First-principles data

crystal, symmetry, case, measured, method, remark, result
double perovskite Sr₂CuTeO₆, -, -, -, LDA, doubtful: it includes the strain energy of another functional's geometry, E_f -2.18 eV atom⁻¹
orthorhombic Mo₂Co₅Rh, No. 38, -, -, PBEsol, -, E_f -0.11 eV atom⁻¹
tetragonal YCu₂Si₂, No. 139, P = 16 GPa, -, AM05, -, average DOS within approximately ±0.2 eV of the Fermi level 0.221 states/eV per atom
hexagonal Ga₂Se₃, No. 169, -, -, PBEsol, -, me* 0.12 m₀
tetragonal ScBiTe, No. 129, -, -, r2SCAN+SOC, -, volume per atom 27.5 Å3/atom
orthorhombic ZrMnIr, No. 74, (001)-plane biaxial strain: +0.75%, -, PBEsol, -, magnetization M 0.00 μ_B/atom
trigonal LiCrTe₂, No. 164, parallel spins, "LiCrTe2 (P-3m1): ordered moment = 3.09 μB (for Cr, 1.8 K, neutron powder diffraction)", PBE0, -, maximum spin magnetic moment on a single atom 3.298 Bohr magnetons
GeSSe, P63mc, -, -, rev-vdW-DF2, -, Hill shear modulus 20.17 GPa; Young's modulus (Voigt–Reuss–Hill average) 51.30 GPa; elastic stiffness c11 116.5 GPa; elastic stiffness c12 47.83 GPa; elastic stiffness c13 18.82 GPa; elastic stiffness c33 28.04 GPa
orthorhombic GaAlN₂, No. 25, -, -, HSE06, -, computed min. direct gap 4.081 eV
monoclinic NaCuIn₂Se₂Te₂, No. 5, -, -, r²SCAN, -, density ρ 4.990 g/cm3; ⟨dNN⟩ 2.583 Å; lattice constant a 8.693 Å; unit-cell parameter b 12.27 Å; c-axis lattice parameter 6.195 Å; conventional-cell β 132.7 deg
orthorhombic Ca₂MnO₃, No. 71, "+3.6% uniaxial deformation along [010], cell otherwise fixed", -, r²SCAN, -, magnetization M 0.00 μ_B/atom
orthorhombic MoPt₃, No. 59, -, -, PBEsol+DMFT, -, largest persistent d-electron local moment in the paramagnet 0.191 Bohr magnetons; max. instantaneous d moment 1.799 Bohr magnetons; mass enhancement m*/m 1.079